At the r²SCAN level, neutral Va_{Mn} in α-PbCl2-type MnF2 (24-atom cell) (remark: not the ground state) shows a net μ_spin per cell of 33 Bohr magnetons and a max. atomic spin moment ms of 4.384 Bohr magnetons.

According to r²SCAN, Co7Al11Ge (P1) (middle pair) has an a of 7.411 Å, a lattice parameter b of 8.239 Å, a c-axis length of 8.692 Å and a shortest Ge···Ge pair distance d_min of 3.325 Å.

At the HSE06+D3(BJ) level, P_{Se} (site 6 of 7) in ordered Sn0.75Ge0.25S0.25Se1.75 (Cm) (1 in 21) shows a computed largest Eg near the Fermi energy of 0.428 eV and a computed HOMO-LUMO gap of 0.000 eV.

According to BEEF-vdW, neutral Mo_{Ta} (next to 2 Mo, 2 Ta and 4 W) in Ta3W3Mo2 (Amm2) (32-atom cell, from the pure elements) (remark: doubtful: it includes the strain energy of another functional's geometry) has an E_form of -0.10 eV.

According to HSE, the (11-20) facet of ordered Ba0.5Ca0.5ZnSn (P-3m1) (4.7 Å film) (remark: doubtful) has a computed minimum direct energy gap of 0.345 eV.

At the HSE level, the (100) facet of LaNiAs2 (P4/nmm) (5.9 Å film) shows a N(E) within ~0.2 eV of EF of 0.563 states/eV per atom.

According to rev-vdW-DF2, Sr2Pt6BSb (R-3m) has a N(E) within ~0.4 eV of EF of 0.316 states/eV per atom.

At the SG4 level, P_{O} in La3SnO2 (I4/mmm) (1 in 10) shows a N(E) within ~0.4 eV of EF of 0.411 states/eV per atom.

According to r²SCAN, NaAg3ZrSe4 (P-43m) has a computed largest Eg near the Fermi energy of 1.564 eV and a computed HOMO-LUMO gap of 1.564 eV.

According to HSE, the (11-20) facet of ordered In0.75Al0.25P (R-3m) (5.7 Å film) (remark: doubtful: it includes the strain energy of another functional's geometry) has a γ_surf of 0.83 J/m².

At the HSE level, the (110) facet of ordered Hf0.25Zr0.75N (P4/mmm) (6.8 Å film) shows a computed electronic band gap of 0.00 eV.

According to HISS, a (11-20) film of KZnP (about 10 Å thick (on the ordered crystal's own axes), with Cs for the outermost K) has a computed electronic band gap of 2.14 eV.

At the r²SCAN level, CsZnCd3PAs2 (Fmmm) shows a volume per atom of 26.3 Å³/atom.

According to GGA-PBEsol, Pd4Te (Fdd2) has a volume per atom of 16.0 Å³/atom.

According to r²SCAN, a (001) film of CsAuTe (about 14 Å thick) has a computed minimum direct energy gap of 1.612 eV.

According to r²SCAN, delta′-Ti2N (I4_1/amd) has an a of 4.129 Å and a c-axis length of 8.853 Å. In experiments on it, a = 4.226, c = 8.452 Å (tetragonal ordered, annealed at 800 K).

According to r²SCAN+rVV10, SrFeO2Cl (C2/m) (remark: not the ground state) has a magnetization M of 1.00 μ_B/atom.

At the HSE level, Mg substituting for Ru in RuB (P-6m2) (1 in 18) shows an energy of substitution of 2.78 eV.

At the rev-vdW-DF2 level, HfZrTiTe3Se3 (Cm) shows a volume per atom of 26.5 Å³/atom.

At the MACE-MPA-0 (machine-learned potential) level, neutral Va_{O} (site 3 of 4) in ordered HfTa0.5Nb0.5O4 (Cmm2) (24-atom cell, from the pure elements) shows an E_form of 6.59 eV.

At the HSE level, ScAl3As4S16 (I-4) shows an E_f of -0.56 eV atom⁻¹.

According to GGA-PBEsol, As_{Se} (site 1 of 3) in Hg4Zn2Se3Te3 (Pm) (1 in 6) has an energy of substitution of 1.07 eV.

At the GGA-PBEsol level, RhAsP (P2_1) shows an aggregate shear-wave velocity VS of 3.697 km s⁻¹ and a Debye temperature from elastic constants of 485.7 K.

At the r²SCAN+rVV10 level, Co_{Zn} in kesterite-type Cu2ZnSnS4 (1 in 4) shows a net μ_spin per cell of 3 Bohr magnetons and a max. atomic spin moment ms of 2.253 Bohr magnetons.

At the HSE level, Ta_{Sc} in ScNi2Cu4 (I4/mmm) (1 in 4) shows a N(E) within ~0.4 eV of EF of 0.419 states/eV per atom.

At the r²SCAN level, Sc8Co6GaGe (I4/mmm) (remark: doubtful: it includes the strain energy of another functional's geometry) shows a ΔE_mix vs. P4/mmm Sc4Co3Ga and P4/mmm Sc4Co3Ge of -5.706 meV/atom.

At the rMS-RPBEl level, Bi_{Sb} in CeSb (Fm-3m) (1 in 16) (remark: doubtful: the run may have ended in a false, metastable or unconverged electronic or spin state) shows a net μ_spin per cell of 13.79 Bohr magnetons and a max. atomic spin moment ms of 0.808 Bohr magnetons.

According to MACE-MPA-0 (machine-learned potential), Ag_{Fe} (site 2 of 5) in Fe5Co2Ni (R3m) (1 in 20) has an energy of substitution of 1.19 eV.

At the r²SCAN level, the (110) surface of GdNbO4 (C2/c) (9.6 Å film) shows a max. atomic spin moment ms of 6.930 Bohr magnetons.

At the rev-vdW-DF2 level, Ta2Se (P4/nmm) shows a volume per atom of 18.9 Å³/atom. In the lab, Ta2Se (P4/nmm) shows a volume of 18.67 Å³/atom (diffraction).

According to r²SCAN+SOC, the (001) facet of YSc2Te4 (C2/m) (19.2 Å film) (remark: doubtful: it includes the strain energy of another functional's geometry) has a γ_surf of 0.92 J/m².

At the GGA-PBEsol level, neutral Va_{Se} (site 2 of 3) in Ca4MgSe5 (R-3m) (40-atom cell) shows a computed largest Eg near the Fermi energy of 1.444 eV and a computed HOMO-LUMO gap of 0.174 eV.